Li1 S2 Se1 V1 (space group Cm, monoclinic) by MACE-MPA-0 (machine-learned potential) (remark: doubtful: it relaxed to a cell whose proportions differ from the given one's by over 8%) -> V/N 24 Å3/atom
Hf2 In1 N1 (space group R3m, rhombohedral) by HSEsol -> V/N 16 Å3/atom
Al2 Co1 (space group Fm-3m, cubic) by PET-OMat-S (machine-learned potential) -> V/N 15 Å3/atom
Al1 N3 Sc2 (space group Pmmm, orthorhombic) by r2SCAN -> V/N 10 Å3/atom
MgCd2Se3 (space group P3m1) by LDA -> V/N 26 Å3/atom
C1 P1 Sc2 (space group R-3m, rhombohedral) by HSE06 -> V/N 15 Å3/atom
Au2 Li1 Mg1 (space group Cmmm, orthorhombic) by MACE-MPA-0 (machine-learned potential) -> V/N 17 Å3/atom
As1 B4 N2 P1 (space group R3m, rhombohedral), uniaxial strain ∥ [0001]: -0.5% by r2SCAN -> V/N 9 Å3/atom
Cd1 Pb2 S5 Sn2 (space group R-3m, rhombohedral), (0001) plane strained biaxially by +0.75% by PBEsol -> V/N 24 Å3/atom
CaMg2Bi2 (space group P-3m1), at 0.5 GPa by PBEsol -> V/N 29 Å3/atom; vs measured: CaMg2Bi2 (P-3m1) at ambient pressure: volume = 29.57 Å³/atom (173 K, diffraction)
Mn1 Ni5 (space group Cmmm, orthorhombic) by r2SCAN -> V/N 11 Å3/atom
Fe1 O2 (space group P42nm, tetragonal), uniaxial strain ∥ [100]: +0.8% by r2SCAN -> V/N 9 Å3/atom; vs measured: unstrained Fe1 O2 (P1): volume = 14.21 Å³/atom (diffraction)